DFT results

NbSbI (#187); rev-vdW-DF2; calculated band gap Eg: 0.00 eV
Cd2MgS2Se (#156), under biaxial strain of -2.4% in the (11-20) plane; HSE06@PBE; calculated band gap Eg: 1.97 eV
HfSiC2 (#156); WC; calculated band gap Eg: 1.03 eV
Ga4Te2SeS (#156); LDA+SOC (remark: doubtful: the gap is so narrow that the bands may be crossed or inverted); calculated band gap Eg: 0.07 eV
MnCoP (#189), Amm2 symmetry before relaxation; DFT (r2SCAN); calculated band gap Eg: 0.00 eV
HgCdSSe (#25), under biaxial strain of +1.2% in the (001) plane; WC; calculated band gap Eg: 0.00 eV
WMoN2 (P-3m1), -1.5% uniaxial strain along [0001]; PW91; calculated band gap Eg: 0.00 eV
BiSbSe3, two-dimensional structure; HSE06@PBE; calculated band gap Eg: 1.12 eV
KCsBr2 (#164), under biaxial strain of +1.5% in the (0001) plane; HSE06+D3(BJ); calculated band gap Eg: 5.54 eV
Cu3PbO4 (Cm); LDA+U; calculated band gap Eg: 0.00 eV
Cr (#229); PW91 (remark: doubtful); calculated band gap Eg: 0.00 eV [experiment: band gap = 0 eV (a metal, no gap)]
WIn8SSe6 (#156), at a pressure of 0.5 GPa; rVV10; calculated band gap Eg: 0.00 eV